DFT results

orthorhombic ScV₅ (Cmmm, #65), in the unit cell of ScMo₅; vdW-DF; N(E) within ~0.2 eV of EF: 1.730 states/eV per atom
full-Heusler Co₂FeAl, (001) plane strained biaxially by -3%, remaining dimensions unchanged; HISS; N(E) within ~0.2 eV of EF: 0.277 states/eV per atom; spin polarization near EF: -8.63 %; largest atomic spin magnetic moment: 3.216 μ_B; strain-induced change in total energy: 32.13 meV/atom; half-trace of the in-plane stress tensor (compression negative): -11.05 GPa; vs experiment: CoFe0.5Al0.5 (Pm-3m): ordered moment = 2.68 μB (film, 10 nm, for Fe, 300 K, XMCD sum rules)
tetragonal Hf₄RuCo (I422, #97); HSE03; N(E) within ~0.2 eV of EF: 0.688 states/eV per atom
orthorhombic VWAuPt (Pmmm, #47), in the unit cell of VWRhPt; LDA; N(E) within ~0.2 eV of EF: 0.987 states/eV per atom; average Fermi velocity: 3.292 10⁵ m/s